Simulation summary

| crystal | space group | case | theory | remark | formation energy [eV per atom] | lab value |
|---|---|---|---|---|---|---|
| GeTi2SnO8 | R3m | - | MACE-MPA-0 (machine-learned potential) | - | -2.36 | - |
| Hf2TiNbO8 | I-4m2 | - | MACE-MPA-0 (machine-learned potential) | - | -3.18 | - |
| In4AlP3Sb2 | R3m | - | GGA-PBEsol | - | -0.14 | - |
| W3MoSe5STe2 | Pm | - | PW91 | doubtful: it includes the strain energy of another functional's geometry | -0.49 | - |
| Ti4Fe5CoGa2 | Amm2 | - | GGA-PBE | doubtful | -0.37 | - |
| tetrataenite (NiFe) | - | - | GGA-PBE | - | -0.07 | - |
| In5GaSe6 | Cm | 2D sheet, 1 layer | DFT-LDA | doubtful: it includes the strain energy of another functional's geometry | -0.48 | - |
| C54 TiSi2 | Fddd | - | GGA-PBEsol | - | -0.67 | formation enthalpy -42.9 kcal/mol (298 K) |
| BiBr3 | C2/m | - | GGA-PBE | doubtful: it includes the strain energy of another functional's geometry | -0.86 | BiBr3 (P21/c): formation enthalpy -276 kJ/mol (at 298 K) |
| In2SeS | R3m | - | PET-MAD-S 1.6+D3(BJ) (machine-learned potential) | - | -0.71 | - |
| La2Zn6Ge3 | P-62m | - | GGA-PBEsol | - | -0.48 | - |
| Cd3ZnTe2Se2 | Cmm2 | - | MS2 | doubtful: it includes the strain energy of another functional's geometry | -0.47 | - |
| Hf3Sn3N8 | R-3m | - | GGA-PBE | - | -0.68 | - |
| VWSi4 | Cmmm | - | GGA-PBEsol | - | -0.48 | - |
| hexagonal GaTe | - | - | rev-vdW-DF2 | - | -0.32 | GaTe (C2/m): formation enthalpy -78 kJ/mol (298 K, calorimetry) |
| TiTe2 | Fd-3m | - | GGA-PBEsol | - | -0.66 | TiTe2 (P-3m1): formation enthalpy -50.9 kcal/mol |
| ilmenite-type ZnGeO3 | R-3 | - | r²SCAN | - | -1.76 | - |
| Ge2Si | Pmn21 | - | RPBE | doubtful: it includes the strain energy of another functional's geometry | 0.07 | - |
| Cs3Rb3Au2Ge8 | Pmm2 | - | r²SCAN | doubtful: it includes the strain energy of another functional's geometry | -0.32 | - |
| cotunnite SrF2 | - | - | revPBE | doubtful: it includes the strain energy of another functional's geometry | -3.73 | SrF2 (cubic, Fm-3m): formation enthalpy -1217.1 kJ/mol (298 K) |
| GeSi2N4 | I-42d | - | MACE-MPA-0 (machine-learned potential) | - | -0.70 | - |
| defect chalcopyrite ZnAl2Se4 | - | - | GGA-PBE | - | -0.84 | - |
| SrC2N2S2 | C2/c | - | SCAN | doubtful: it includes the strain energy of another functional's geometry | -0.62 | - |
| ordered In0.5Ga1.5O3 | R3 | - | MACE-MPA-0+D3(BJ) (machine-learned potential) | - | -1.99 | - |
| t-HfO2 | - | - | r²SCAN | doubtful: it includes the strain energy of another functional's geometry | -3.88 | HfO2 (phase not stated): formation enthalpy -1145 kJ/mol, or -3.956 eV/atom (298 K) |
| PdPBr | P212121 | - | GGA-PBE | - | -0.18 | - |
| Zr2Nb3Si2N3 | Cm | - | MACE-MPA-0 (machine-learned potential) | - | -0.89 | - |
| Sr2CoMnO5 | P4/mmm | - | WC | - | -2.27 | - |
| CaGeN2 | I-42d | - | SevenNet-l3i5 (machine-learned potential) | - | -0.67 | - |
| CuInP2Se6 | P-31c | 2D sheet, 1 layer | PBEsol+D3(BJ) | doubtful: it includes the strain energy of another functional's geometry | -0.02 | - |
| ZrSnS2Se2 | Pm | 2D sheet, 1 layer | MACE-MPA-0+D3(BJ) (machine-learned potential) | - | -0.84 | - |
| Y3ScB8 | P6/mmm | - | DFT-LDA | doubtful: it includes the strain energy of another functional's geometry | -0.67 | - |